r2SCAN+rVV10 gives hexagonal Ga2PbPt2 in P63/mmc, No. 194 a volume of 19.1 Å³ per atom.

r2SCAN+rVV10 gives hexagonal GaNiCr4C2 in P-6m2, No. 187 (+1.5% [11-20] uniaxial strain) a reflectance at 589 nm of 60.46 %, a refractive index at 589 nm of 3.249, an extinction coefficient at 589 nm of 3.849, a refractive index at 193 nm of 1.809 and an extinction coefficient at 193 nm of 2.929.

TASK predicts that Mg2CrTaN4 in P2/m (+1.5% uniaxial strain along [100]) has a largest spin moment on one atom of 2.964 μB.

When Ta2O5 (Amm2) is measured, the band gap is 4.0 eV (powder, diffuse reflectance). QSGW gives Ta2O5 in P-1 a calculated smallest direct gap of 6.547 eV.

As measured, ScIr2 (Fd-3m) has a volume of 16.53 Å³/atom (diffraction). DFT-PBEsol predicts that C15 ScIr2 in Fd-3m has a volume of 16.4 Å³ per atom.

HSE06+D3 gives C7H8O2Te in P-1 a density of 2.109 g/cm³, a mean distance to the nearest neighbour of 1.201 Å, a lattice constant a of 7.899 Å, a lattice constant b of 8.032 Å, a lattice constant c of 8.068 Å and a mean distance from the Te site to its 2 nearest neighbours of 2.047 Å.

r2SCAN+D3(BJ) predicts that 1T-ZrTe2 in P-3m1, No. 164 (+2% [11-20] uniaxial strain) has a mean transverse strain of -0.444 %.

r2SCAN+D3(BJ) predicts that W4Se5O3 in Cm has a volume of 17.4 Å³ per atom.

B1WC gives monoclinic AlGa5P2Sb4 in C2, No. 5 a calculated smallest direct gap of 1.237 eV.

DFT-PBEsol predicts that tetragonal BiZnSrF in P4/nmm, No. 129 (ε_biax = +1.5% in the (001) plane) has an energy relative to the unstrained cell of 2.472 meV/atom and a mean in-plane stress, positive in tension of 1.168 GPa.

DFT-r2SCAN predicts that cubic VNaBr6 in F-43m, No. 216 (remark: doubtful) has a hole mass (harmonic mean over directions) of 1.105 m_e.

PET-OMAD-S (machine-learned potential) gives rhombohedral BiIn5Au6 in R32, No. 155 (+4.5% [1-100] uniaxial strain) a volume of 22.5 Å³ per atom.

v2-sregTM gives monoclinic InLuSr2Te4 in P2/m, No. 10 a calculated band gap of 0.00 eV.

DFT-HSE06 predicts that cubic Lu2CaO4 in Fd-3m, No. 227 has a calculated smallest direct gap of 5.492 eV, a shear modulus (Hill average) of 53.93 GPa, a Young's modulus (Hill average) of 141.8 GPa, an elastic constant C11 of 176.7 GPa, an elastic constant C12 of 102.7 GPa and an elastic constant C44 of 69.44 GPa.

HISS gives gamma-MoC a volume of 10.0 Å³ per atom.

DFT-r2SCAN predicts that tetragonal Pb3SnNa4Br12 in I4/m, No. 87 has a hole mass (harmonic mean over directions) of 0.236 m_e.

GAM predicts that monoclinic Sn2PbMgTe4 in P2/m, No. 10 has a volume of 34.9 Å³ per atom.

rev-vdW-DF2 predicts that tetragonal AlCo5 in P4/mmm, No. 123 has a density of states within about 0.2 eV of the Fermi level of 1.096 states/eV per atom, a spin polarisation near the Fermi level of -63.28 % and a largest spin moment on one atom of 1.650 μB.

DFT-HSE06 predicts that cubic TaZrSr2O6 in Fm-3m, No. 225 has a density of states within about 0.2 eV of the Fermi level of 0.170 states/eV per atom, a shear modulus (Hill average) of 84.23 GPa, a Young's modulus (Hill average) of 219.1 GPa, an elastic constant C11 of 370.4 GPa, an elastic constant C12 of 89.57 GPa and an elastic constant C44 of 59.05 GPa.

DFT-r2SCAN gives rhombohedral Li3Mg4Ge in R-3m, No. 166 a density of states within about 0.2 eV of the Fermi level of 0.317 states/eV per atom.

rev-vdW-DF2 predicts that monoclinic HgPb2O2Cl2 in C2/m, No. 12 (ε_biax = +1.2% in the (010) plane) has a calculated smallest direct gap of 2.507 eV.

DFT-PBEsol gives orthorhombic CuSr2F6 in Cmce, No. 64 (+0.5% [100] uniaxial strain) a calculated band gap of 1.35 eV.

DFT-PBEsol predicts that hexagonal TaC in P63/mmc, No. 194 has a density of states within about 0.2 eV of the Fermi level of 0.404 states/eV per atom and a mean Fermi velocity of 6.606 10⁵ m/s.

r2SCAN+rVV10 predicts that rhombohedral Ni3VTi2 in R-3m, No. 166 (constrained to the Zr2VNi3 lattice) has a density of states within about 0.2 eV of the Fermi level of 1.396 states/eV per atom.

MACE-MPA-0 (machine-learned potential) predicts that monoclinic Co2Y2Mg3 in C2/m, No. 12 has a volume of 21.0 Å³ per atom.

DFT-r2SCAN gives orthorhombic NbCs3O2S2 in Imm2, No. 44 a volume of 35.2 Å³ per atom.

Experiment gives C10H22Cl4Se2Sn (C2/c) at ambient pressure a volume of 11.67 Å³/atom (120 K, diffraction). rVV10 gives monoclinic C10H22Cl4Se2Sn in C2/c, No. 15 (external pressure of 2 GPa) a volume of 10.1 Å³ per atom.

DFT-PBEsol predicts that triclinic PtNi3Pd8 in P1, No. 1 (-1.6% [100] uniaxial strain) has a density of states within about 0.4 eV of the Fermi level of 1.601 states/eV per atom, a spin polarisation near the Fermi level of -42.59 %, a largest spin moment on one atom of 0.936 μB, an energy relative to the unstrained cell of 1.619 meV/atom and a uniaxial stress, positive in tension of -2.258 GPa.

r2SCAN+D3(BJ) gives C32H22CuN8O4S4 in P1 (at 4 GPa) (remark: doubtful) a hole mass (harmonic mean over directions) of 1.990 m_e.

In the lab, CoSb2O6 (P42/mnm) shows an optical gap of 1.82 eV (powder, UV-visible spectroscopy). DFT-HSE06 gives trigonal CoSb2O6 in P-31m, No. 162 a calculated band gap of 2.64 eV.

rev-vdW-DF2 predicts that rhombohedral LaH2I in R-3m, No. 166 has a shear modulus (Hill average) of 19.99 GPa, a Young's modulus (Hill average) of 49.63 GPa, an elastic constant C11 of 98.89 GPa, an elastic constant C12 of 26.21 GPa and an elastic constant C13 of 8.25 GPa.

rev-vdW-DF2 predicts that Fe2AsTe in P63/mmc has a density of states within about 0.2 eV of the Fermi level of 1.078 states/eV per atom, a spin polarisation near the Fermi level of -12.80 % and a largest spin moment on one atom of 0.895 μB.